Computed values

r²SCAN+U predicts that BaFe(CO₃)₂ in P1̄, No. 2 has an elastic stiffness constant C24 of -12.7 GPa, an elastic stiffness constant C25 of -7.4 GPa, an elastic stiffness constant C26 of 9.5 GPa, an elastic stiffness constant C34 of 2.2 GPa, an elastic stiffness constant C35 of -1.4 GPa and an elastic stiffness constant C36 of 2.5 GPa.

r2SCAN gives Pd₃B in Imm2, No. 44 a volume per atom of 13.1 Å³ per atom. In experiments on Pd3B (Pnma), the volume is 12.49 Å³/atom (diffraction).

GW (G₀W₀@r²SCAN) gives X2-scandium oxyorthosilicate in C2/c, No. 15 a calculated minimum direct energy gap of 7.52 eV, a quasi-particle pole strength at the valence band top of 0.77 and a QP weight at the CBM of 0.79.

r2SCAN predicts that Pd₄PtSn₁₀ in R3̄m, No. 166 has a CIELAB lightness L* of 85, an a* (CIELAB colour) of -3, a CIE b* of 2 and a CIELAB chroma C* of 4.